Calculated properties

| Compound | Space group | System | Method | Remark | Result | experimental value |
|---|---|---|---|---|---|---|
| orthorhombic Lu$_3$TaO$_7$ | C222$_1$ | Pb$_{\mathrm{Lu}}$ defect (7-fold site), site fraction 1/12 | DD-RSH-CAM | doubtful | calculated widest band gap in the vicinity of the Fermi level 2.345 eV | - |
| monoclinic MgZn$_2$Te$_3$ | P2$_1$ | Al$_{\mathrm{Mg}}$ defect, site fraction 1/4 | DFT-r2SCAN | - | calculated widest band gap in the vicinity of the Fermi level 1.753 eV; calculated HOMO-LUMO gap 0.000 eV | - |
| CaB2SiO6 | R-3 | S substituting for O, 16.7% S | DD-r2SCANH | - | calculated widest band gap in the vicinity of the Fermi level 6.895 eV; calculated HOMO-LUMO gap 6.895 eV | - |
| triclinic Cd$_6$S$_4$SeTe | P1 | Zn$_{\mathrm{Cd}}$ defect (next to 3 S and 1 Se), site fraction 1/24 | B3PW91 | - | calculated widest band gap in the vicinity of the Fermi level 1.545 eV; calculated HOMO-LUMO gap 1.545 eV | - |
| tetragonal SrCuF$_4$ | I4/mcm | Cl$_{\mathrm{F}}$ defect, site fraction 1/16 | DFT-r2SCAN | - | calculated widest band gap in the vicinity of the Fermi level 2.645 eV; calculated HOMO-LUMO gap 1.758 eV | - |
| In4GaAl2N7 | Cm | - | DFT-HSE06 | - | calculated widest band gap in the vicinity of the Fermi level 1.682 eV; calculated HOMO-LUMO gap 1.682 eV | - |
| tetragonal CuBS$_2$ | I-42d | Pt$_{\mathrm{B}}$ defect, site fraction 1/8 | DFT-HSE06 | - | calculated widest band gap in the vicinity of the Fermi level 1.536 eV; calculated HOMO-LUMO gap 0.553 eV; total magnetic moment per cell 1 μB; largest single-site spin moment (m$_{max}$) 0.359 μB | undoped CuBS2 (I-42d): band gap 3.61 eV (powder, UV-Vis diffuse reflectance) |
| monoclinic In$_3$Al$_4$As$_5$Sb$_2$ | Cm | - | DFT-r2SCAN | - | calculated widest band gap in the vicinity of the Fermi level 0.673 eV; calculated HOMO-LUMO gap 0.673 eV | - |
| orthorhombic Cu$_2$SiS$_3$ | Cmc2$_1$ | Sb$_{\mathrm{Cu}}$ defect, site fraction 1/12 | DFT (LDA) | - | calculated widest band gap in the vicinity of the Fermi level 0.465 eV; calculated HOMO-LUMO gap 0.465 eV | undoped Cu2SiS3 (Cc): band gap 2.56 eV (powder) |
| tetragonal InAlPAs | P-4m2 | - | DFT-r2SCAN | - | calculated widest band gap in the vicinity of the Fermi level 1.657 eV; calculated HOMO-LUMO gap 1.657 eV | - |
| AgP2BiS6 | P-1 | As substituting for S (site 2 of 6), 1 in 24 | DFT-HSE06 | doubtful | calculated widest band gap in the vicinity of the Fermi level 1.248 eV | undoped AgP2BiS6 (P-1): band gap 1.7 eV (powder, 295 K, diffuse reflectance) |
| trigonal Ge$_6$SSe$_4$Te | P3m1 | neutral S$_{\mathrm{Se}}$ defect (site 4 of 4), 36-atom simulation cell | DFT-HSE06 | - | calculated widest band gap in the vicinity of the Fermi level 0.485 eV; calculated HOMO-LUMO gap 0.485 eV | - |
| cubic Ba$_4$PbSn$_3$O$_{12}$ | Im-3m | Al$_{\mathrm{Sn}}$ defect, site fraction 1/6 | DFT-HSE06 | - | calculated widest band gap in the vicinity of the Fermi level 1.710 eV; calculated HOMO-LUMO gap 0.000 eV | - |
| rhombohedral Na$_3$Sn$_2$F$_6$Cl | R-3c | Bi$_{\mathrm{Sn}}$ defect, site fraction 1/4 | DFT-PBEsol | doubtful: the k-mesh, or the interpolation on it, may be too coarse | calculated widest band gap in the vicinity of the Fermi level 1.156 eV | undoped Na3Sn2F6Cl (R-3c): band gap 3.88 eV (UV-vis-NIR diffuse reflectance) |
| MgCu2SiS4 | Pmn21 | Ge substituting for Mg, 1 in 4 | DFT-HSE06 | - | calculated widest band gap in the vicinity of the Fermi level 2.753 eV; calculated HOMO-LUMO gap 2.753 eV | undoped MgCu2SiS4 (orthorhombic, Pmn21): band gap 3.2 eV |
| rhombohedral InFeB$_2$O$_6$ | R-3 | - | HSEsol | not the ground state | calculated widest band gap in the vicinity of the Fermi level 3.564 eV; calculated HOMO-LUMO gap 3.564 eV; largest single-site spin moment (m$_{max}$) 4.276 μB | - |